## BeHg3SeTe3 [#38]
TASK results
electron band mass: 0.06 m_e

## Pd-Ag compound Pd8Ag [#139], +1.2% biaxial strain in the (001) plane
DFT-PBEsol results
near-Fermi-level density of states (DOS, window half-width ≈ 0.2 eV): 1.825 states/eV per atom
strain energy: 1.930 meV/atom
average in-plane stress (σ_xx + σ_yy)/2 (tensile > 0): 1.548 GPa

## Pb3Sn2CdS6 (lead tin cadmium sulfide) [#12]
hybrid DFT (HSE06) results
cell volume per atom: 25.0 A^3/atom

## Fe-Co-Pd-Ni compound Fe3Co3PdNi5 [#25], at 16 GPa
PET-OMat-S (machine-learned potential) results
cell volume per atom: 10.4 A^3/atom

## HgZn4Se2Te3 [#160]
Stillinger-Weber (force field) results
cell volume per atom: 26.9 A^3/atom

## Ac2NOCl [#156]
SevenNet-l3i5 (machine-learned potential) results
G_H: 13.47 GPa
isotropic Young's modulus in the Voigt–Reuss–Hill (VRH) scheme: 36.07 GPa
single-crystal elastic constant C11: 101.9 GPa
single-crystal elastic constant C12: 55.86 GPa
single-crystal elastic constant C13: 13.63 GPa
single-crystal elastic constant C33: 34.61 GPa

## wurtzite InSb [#186], -1.2% uniaxial strain along [0001]
hybrid DFT (HSE06) results
cell volume per atom: 34.8 A^3/atom
expt.: unstrained InSb (F-43m): volume 33.85 Å³/atom (diffraction)

## Zn2Cd2S2SeTe [#38]
DFT (LDA) results
m_h* (harmonic average over directions): 0.219 m_e

## Ga3N2As [R32]
DFT (r2SCAN) results
electron band mass: 0.23 m_e

## CuAsS4 [#12]
rev-vdW-DF2 results
near-Fermi-level density of states (DOS, window half-width ≈ 0.2 eV): 0.409 states/eV per atom

## TaFeNi2 [Amm2]
DFT (r2SCAN) results
E_f: -0.14 eV/atom

## V4O5 (vanadium oxide) [#87]
DFT (r2SCAN) results
cell volume per atom: 10.5 A^3/atom